First-principles data

| crystal | space group | case | theory | remark | result | experiment |
|---|---|---|---|---|---|---|
| WRuN | P4/nmm | - | r²SCAN | - | cell volume per atom 11.5 A^3/atom | - |
| Al2TeSe | - | neutral Se_Te in a sheet, 36-atom cell, μi = μi(pure element) | MACE-MPA-0+D3(BJ) (machine-learned potential) | - | energy of formation -0.93 eV | - |
| CdS | P63/mmc | (11-20) surface, 15.3 Å film | HSEsol | - | calculated band gap 1.88 eV | bulk CdS (wurtzite, zincblende): band gap 2.42 eV (300 K, direct) |
| ScCu3In2O6(010) slab | C2/m | 4.9-Å-thick slab | GGA-PBEsol | - | surface energy σ 1.02 J m⁻² | - |
| CdIn2Se4 | I-42m | - | optB86b-vdW | doubtful: it includes the strain energy of another functional's geometry | formation energy per atom -0.53 eV per atom | - |
| Na3Cu2F5(110) slab | I4/mmm | 7.1-Å-thick slab | PET-MAD-S 1.6 (machine-learned potential) | - | surface energy σ 0.32 J m⁻² | - |
| cubic BaCl2 | Fm-3m | (111) surface, 12.8 Å film | r²SCAN | - | ionization energy 7.44 eV | - |
| Co2NiSi6 | P-3m1 | neutral Co_i, 36-atom host supercell | LDA | - | DOS near EF (about ±0.4 eV) 0.250 states/eV per atom | - |
| silver perrhenate(001) slab | I41/a | 11.6-Å-thick slab | HSEsol | - | electron affinity (EA) 4.83 eV | - |
| diamond cubic Si | Fd-3m | - | GGA-PBEsol | - | cell volume per atom 20.3 A^3/atom | volume 20.02 Å³/atom (diffraction) |
| BaSrGe2O6 | P4/mmm | neutral Ge-on-Sr antisite, 40-atom cell | GGA-PBE | doubtful | DOS near EF (about ±0.4 eV) 0.038 states/eV per atom | - |
| Al3PAs2(11-20) slab | P3m1 | 5.9-Å-thick slab | PBE+D3 | - | electron affinity (EA) 5.10 eV | - |
| LuLaTe6 | Amm2 | sheet, 1 layer | PBE+D3(BJ) | - | formation energy per atom -0.91 eV per atom | - |
| chalcopyrite magnesium silicon arsenide(110) slab | - | 10.5-Å-thick slab | HSEsol | - | ionization energy 5.70 eV | - |
| gold monosulfide(10-10) slab | P63mc | 13.2-Å-thick slab | LDA | doubtful: it includes the strain energy of another functional's geometry | surface energy σ 0.31 J m⁻² | - |
| Cd2SSe | R-3m | - | revPBE | doubtful | DOS near EF (about ±0.2 eV) 0.091 states/eV per atom | - |
| TaVN2 | Pmm2 | - | r²SCAN | - | cell volume per atom 9.7 A^3/atom | - |
| Ti4PdPt3Ge4 | P-43m | - | r²SCAN | - | lattice constant a 5.943 Å | - |
| Cd2Al3GaS8 | C2 | - | r²SCAN | - | cell volume per atom 22.7 A^3/atom | - |
| BeZnO2(110) slab | I-42d | 9.1-Å-thick slab | GGA-PBEsol | - | electron affinity (EA) 3.77 eV | - |
| HfSn3O8 | Immm | - | GGA-PBE | - | cell volume per atom 12.7 A^3/atom | - |
| tetragonal WSi2 | I4/mmm | Mo substituting for W, under -2.4% of biaxial strain in the (001) plane, 1 in 9 | r²SCAN+rVV10 | - | DOS near EF (about ±0.4 eV) 0.112 states/eV per atom | - |
| SnBi2Sb2Te7 | P-3m1 | - | PBE+D3(BJ) | - | lattice constant a 4.352 Å; lattice parameter c 23.60 Å | - |
| 4Hb-tantalum diselenide | - | 2D slab, number of layers: 1 | LDA | - | calculated band gap 0.00 eV | bulk TaSe2 (phase not stated): band gap 0 eV (a metal, no gap) |